A15 Mo3Os (Pm-3n) | r2SCAN | enthalpy of formation: 0.01 eV/atom
rhombohedral K3SmCl6 (#146) | r2SCAN+rVV10 | modulus of rigidity (G): 6 GPa | elastic modulus (E): 15 GPa
reidite (ZrSiO4) (I41/a), (001) surface | r2SCAN | specific surface energy: 1.15 J m⁻²
monoclinic Sr3MgZr4(AsO4)8 (#8), nonmagnetic calculation | r2SCANh | volume: 14.5 A^3/atom
triclinic BaGe7P10 (#1) | r2SCAN | magnetic moment per atom: 0.00 μB per atom
rhombohedral GeAs2Se4 (#166) | HSE06 | computed smallest direct band-gap energy Eg,dir: 0.89 eV | computed electronic band gap Eg with SOC included: 0.79 eV
orthorhombic SrLu2O4 (#62) | r2SCAN (on a learned potential's structures, which DFT didn't relax again where its forces were small, with any size correction from that potential's own relaxations) | migration energy Em of Cu_i along the easiest route: 0.567 eV
rhombohedral Bi2MgTiO6 (#146) | derived from HSE06, and from the study of self-trapping (r2SCAN, with the carrier's self-interaction removed), with any spin-orbit correction | computed self-trapped electron level above the VBM (any SOC correction included in the gap): 2.52 eV
orthorhombic Fe5Pt3 (#65) | r2SCAN | surface energy for the energetically favored orientation and termination: 1.92 J m⁻² | work function of the most stable termination of the lowest-energy surface: 4.81 eV
barytocalcite BaCa(CO3)2 | r2SCAN+rVV10 | mass per unit volume: 3.78 g/cc | ΔE vs. competing phases: -2 meV per atom | cohesive energy (E_coh): 6.19 eV/atom; vs lab value: density 3.66 g/cm³ (barytocalcite)
(10-12)-oriented hexagonal RbCd(NO3)Cl2 surface (#194) | r2SCAN+rVV10 | ionisation potential from a semi-local functional: 7.84 eV | electron affinity Eea calculated with a semilocal XC functional: 3.90 eV
MgGaAlO4 (Imma), (101) surface | r2SCAN | specific surface energy: 2.11 J m⁻²
monoclinic HfTe3 (#11), scheme: MBD-FI, parts: layers | HSE06+TS | HSE06+TS exfoliation energy: 29.5 meV/Å²
cubic Laves phase YFe2 | r2SCAN | computed band gap: 0.00 eV
Cs2Au3Sn2 (P21/c) | r2SCAN | computed band gap: 0.00 eV
(310)-oriented body-centered cubic Mo surface, slab: large | r2SCAN | OH adsorption energy (r2SCAN): -1.71 eV
RbCaH3 (Pm-3m) | r2SCAN | mass per unit volume: 2.32 g/cc | ΔE vs. competing phases: 9 meV per atom | cohesive energy (E_coh): 2.46 eV/atom
Mg3In2S6 (R3) | r2SCAN | magnetic moment per atom: 0.00 μB per atom
monoclinic ZnGaSnSb3 (#8) | r2SCAN+rVV10 | magnetic moment per atom: 0.00 μB per atom
rosiaite-type PbSb2O6 | r2SCAN | modulus of rigidity (G): 48 GPa | elastic modulus (E): 124 GPa
β-AgVO3 (Cm) | r2SCAN+rVV10, averaged at 300 K | average effective mass of holes: 7.13 m_0
PrMg2Au4 (I4/mmm) | r2SCAN (remark: 4f moments left out) | magnetic moment per atom: 0.00 μB per atom
monoclinic Ag2Ga2Al7BS16 (#5) | HSE06 | magnetic moment per atom: 0.00 μB per atom
(131)-oriented orthorhombic Fe5Ir surface (#65) | r2SCAN | specific surface energy: 2.52 J m⁻²
tetragonal In4SiSb2Te (#121) | HSE06 | computed band gap: 0.69 eV
(10-10)-oriented trigonal Mg2Al7 surface (#162) | r2SCAN | specific surface energy: 0.86 J m⁻²
Sc2Zr3C4 (C2/m) | PBEsol | bulk modulus: 160 GPa
chalcopyrite CdSnAs2 | HSE06+D3 | computed smallest direct band-gap energy Eg,dir: 0.43 eV | computed electronic band gap Eg with SOC included: 0.34 eV | mass per unit volume: 5.83 g/cc | ΔE vs. competing phases: -29 meV per atom; vs lab value: band gap 0.26 eV (chalcopyrite, 298 K), band gap 0.26 eV, density 5.72 g/cm³ (chalcopyrite)
(100)-oriented orthorhombic RbPt5Ge2 surface (#71) | r2SCAN | specific surface energy: 0.90 J m⁻²
orthorhombic Ag2GeS3 (#36), gap: HSE06, wavelength: 589, thickness: 500 | r2SCAN with independent particles and HSE06's gap, at long wavelengths | static refractive index in the independent-particle approximation: 2.59 | zero-frequency birefringence at the independent-particle level: 0.074
Mg16Ga7AlP8N32 (Cm), (100) surface | r2SCAN | specific surface energy: 1.58 J m⁻²
orthorhombic MoTeSe (#62) | r2SCAN+D4 | volume: 23.7 A^3/atom